Computed values

Calculations on TiZn2Ga in P4/mmm with PBEsol yield a formation energy of -0.37 eV/atom.
Calculations on TaV2Mo3 in Cmmm, No. 65 with PET-MAD-S 1.6 (machine-learned potential) yield a formation energy of -0.13 eV/atom.
Calculations on RbYSe2 in R3m, No. 160 with r2SCAN yield a formation energy of -2.03 eV/atom.
With r²SCAN+SOC, we obtain for TaSi4GeC4 in Cm (remark: doubtful: it includes the strain energy of another functional's geometry) a formation energy of 0.08 eV/atom.
With HSE06, we obtain for In6AsP2Sb3 in C2/m a formation energy of -0.01 eV/atom.
With PET-OMAD-S (machine-learned potential), we obtain for ordered Sc0.5Al0.5N in Amm2, No. 38 a formation energy of -1.61 eV/atom.
Calculations on TiIrCoIn in F-43m with OFR2 yield a formation energy of -0.47 eV/atom.
Calculations on FrAg3S2 in P-3m1, No. 164 with r²SCAN+SOC yield a formation energy of -0.53 eV/atom.
With rev-vdW-DF2, we obtain for Cd3Zn2Te5 in Imm2 (remark: doubtful: it includes the strain energy of another functional's geometry) a formation energy of -0.39 eV/atom.
Calculations on Nb2NiSi2 in Immm with r2SCAN yield a formation energy of -0.77 eV/atom.
Calculations on Al6As5Sb in P3m1, No. 156 with r2SCAN yield a formation energy of -0.54 eV/atom.
With HSE06, we obtain for HfPtSi in P63mc, No. 186 a formation energy of -1.16 eV/atom.
With PBEsol, we obtain for ordered Cd0.5Zn0.5Se in Cm, No. 8 a formation energy of -0.61 eV/atom.
With MACE-MPA-0 (machine-learned potential), we obtain for LuIr3B2 in P6/mmm a formation energy of -0.70 eV/atom.
Calculations on Ca2PtH4 in I4/mmm, No. 139 with PBEsol yield a formation energy of -0.66 eV/atom.
Calculations on cesium niobate in P4mm, No. 99 with r2SCAN yield a formation energy of -2.73 eV/atom.
With LDA, we obtain for AgCdScSe3 in Cm (remark: doubtful: it includes the strain energy of another functional's geometry) a formation energy of -0.75 eV/atom.
With LDA, we obtain for Mg2Zr2Zn in I4/mmm, No. 139 a formation energy of -0.12 eV/atom.
With PBEsol, we obtain for LiAgB2Te4 in I-4, No. 82 a formation energy of 0.00 eV/atom.
With HSE06, we obtain for CaAgSb in P63mc (remark: doubtful: it includes the strain energy of another functional's geometry) a formation energy of -0.79 eV/atom.
With r2SCAN, we obtain for V8Ni3Pd in C2/m a formation energy of -0.13 eV/atom.
Calculations on Ag4CaSb2 in R-3m, No. 166 with LDA yield a formation energy of -0.29 eV/atom.
With AM05, we obtain for Al2In2PAs3 in C2/m, No. 12 (remark: doubtful: it includes the strain energy of another functional's geometry) a formation energy of -0.11 eV/atom.
With r2SCAN, we obtain for LiScSnPbO6 in R3, No. 146 a formation energy of -2.11 eV/atom.
Calculations on Hf2RuRh in Fm-3m, No. 225 with LDA yield a formation energy of -0.78 eV/atom.
Calculations on Ba3ZrSn2O9 in P-3m1, No. 164 with PBEsol yield a formation energy of -2.68 eV/atom.
Calculations on LaVO4 in I41/a (started as C2/c) with PBEsol yield a formation energy of -3.10 eV/atom.
With AM05, we obtain for CoRh2Au in I-4m2, No. 119 (remark: doubtful: it includes the strain energy of another functional's geometry) a formation energy of 0.22 eV/atom.
With r²SCAN+rVV10, we obtain for Sc5Co4Cu in P4/mmm, No. 123 a formation energy of -0.26 eV/atom.
Calculations on PbAgBi in P63mc, No. 186 with PBEsol yield a formation energy of 0.05 eV/atom.
With optB88-vdW, we obtain for Al2Y in I4/mmm, No. 139 a formation energy of -0.31 eV/atom. Experiment gives Al2Y (Fd-3m) a formation enthalpy of -160.4 kJ/mol (Calvet calorimetry).
Calculations on TiTaCu2 in P-6m2, No. 187 with HSE06 yield a formation energy of 0.28 eV/atom.